Computed values

Task: estimate the DFT (PBEsol) result for Au<sub>2</sub>V<sub>3</sub> in #139.
Answer: formation energy from the elements -0.10 eV per atom

Task: estimate the TM result for Co<sub>4</sub>AgNb in #216.
Answer: electronic DOS in a window of about ±0.2 eV centered on the Fermi energy 1.193 states/eV per atom, spin polarization near E<sub>F</sub> -53.58 % and largest local spin magnetic moment μ<sub>spin</sub> 1.194 μB

Task: estimate the DFT (r2SCAN) result for AuNaHPS<sub>4</sub> in #1.
Answer: static k value 8.3

Q: What does DFT-LDA give for ordered HfS<sub>0.5</sub>Se<sub>1.5</sub> in #164 (remark: doubtful: it includes the strain energy of another functional's geometry)?
A: The formation energy from the elements is -1.41 eV per atom.

Task: estimate the DFT-LDA result for Al3PSb2 in P3m1.
Answer: average volume per atom 25.4 A^3/atom

Q: What does PET-OMat-S (machine-learned potential) give for GaAlB2As4 in Pm?
A: The average volume per atom is 18.7 A^3/atom.

Task: estimate the PET-MAD-S 1.6 (machine-learned potential) result for kesterite SnZnCu<sub>2</sub>Se<sub>4</sub> (biaxial ε<sub>∥</sub> = +2%, (001) plane).
Answer: Tr(κ<sub>L</sub>)/3 at 300 K 4.784 W/(m K), lattice thermal conductivity perpendicular to the c axis at 300 K 4.758 W/(m K), κ<sub>ph</sub> ∥ c at 300 K 4.837 W/(m K) and isotropic average of the lattice thermal conductivity tensor at 300 K in the absence of isotopic disorder 4.825 W/(m K)
Measurements on unstrained SnZnCu2Se4 (I-4) find a thermal conductivity of 3.3 W/(m K) (300 K) and a thermal conductivity of 3.2 W/(m K).

Task: estimate the hybrid DFT (HSE06) result for TaNbRu6 in P4/mmm.
Answer: calculated band gap 0.00 eV